DFT results

Mg5HgO6 [Cmmm, No. 65]
functional: MACE-MPA-0 (machine-learned potential)
formation energy: -2.29 eV/atom

Sr2RuSnO6 [I4/m]
functional: LAK
remark: doubtful: it includes the strain energy of another functional's geometry
formation energy: -2.31 eV/atom

CrFeB8 [C2/m, No. 12]
functional: DFT (PBEsol)
formation energy: -0.28 eV/atom

hafnium orthosilicate (HfSiO4) [P-3m1, No. 164]
functional: DFT (PBE)
formation energy: -2.90 eV/atom
measured: HfSiO4 (I41/amd): formation enthalpy = -2050 kJ/mol, or -3.542 eV/atom (powder, 298 K, drop solution calorimetry)

β-Si3N4 [P63/m]
functional: DFT (PBEsol)
formation energy: -1.26 eV/atom
measured: formation enthalpy = -828 kJ/mol (powder, 298.15 K, fluorine combustion calorimetry)

LuScAl2O6 [I-42m]
functional: DFT (PBEsol)
formation energy: -3.23 eV/atom

InGaAl2P4 [Pm, No. 6]
functional: PBE+D4
remark: doubtful: the cell isn't fully relaxed
formation energy: -0.44 eV/atom

InAl2BAs4 [P3m1, No. 156]
functional: DFT (PBEsol)
formation energy: -0.05 eV/atom

HfZrGe2O8 [C222, No. 21]
functional: r2SCAN meta-GGA
formation energy: -2.73 eV/atom

PtWSe4 [P2/m, No. 10]
functional: rev-vdW-DF2
formation energy: -0.20 eV/atom

Ga2AlSb3 [Cc]
functional: SCAN
remark: doubtful: it includes the strain energy of another functional's geometry
formation energy: -0.17 eV/atom

GaAl4BN6 [P3m1, No. 156]
functional: optB88-vdW
remark: doubtful: it includes the strain energy of another functional's geometry
formation energy: -1.32 eV/atom

HfSi6C7 [R3m]
functional: DFT (PBE)
remark: doubtful: it includes the strain energy of another functional's geometry
formation energy: -0.15 eV/atom

Co3Pd [Imm2, No. 44], spins ferromagnetic
functional: DFT (PBE)
remark: doubtful: it includes the strain energy of another functional's geometry
formation energy: 0.09 eV/atom

ordered Hf0.4Zr0.6N [I4/mmm, No. 139]
functional: DFT (PBE)
remark: doubtful: it includes the strain energy of another functional's geometry
formation energy: -1.75 eV/atom

K4PbTe3 [I4/mcm, No. 140]
functional: DFT (PBEsol)
formation energy: -0.76 eV/atom

PtSTe [P-6m2]
functional: PBE+D3(BJ)
formation energy: -0.01 eV/atom

HfSSe [P3m1, No. 156], P3m1 order with 25% unlike pairs
functional: r²SCAN+D3(BJ)
formation energy: -1.72 eV/atom

ordered W0.5Mo0.5S3 [P4/mmm, No. 123]
functional: r2SCAN meta-GGA
formation energy: -0.06 eV/atom

cubic perovskite barium titanium oxide
functional: r2SCAN meta-GGA
formation energy: -3.45 eV/atom
measured: BaTiO3 (P4mm): formation enthalpy = -1653 kJ/mol (298 K)

CaGa2 [P6/mmm, No. 191]
functional: DFT (PBEsol)
formation energy: -0.51 eV/atom
measured: CaGa2 (P63/mmc): formation enthalpy = -116 kJ/mol, or -0.402 eV per atom (give or take 0.05, at 298 K, by liquid-gallium solution calorimetry)

NbTeSe, free-standing 2D crystal
functional: DFT-LDA
remark: doubtful: it includes the strain energy of another functional's geometry
formation energy: -0.58 eV/atom

Ga5AlSbAs5 [Pm, No. 6]
functional: PET-OMat-S (machine-learned potential)
formation energy: -0.30 eV/atom

Ga4P3N [P-43m, No. 215]
functional: DFT-LDA
formation energy: -0.37 eV/atom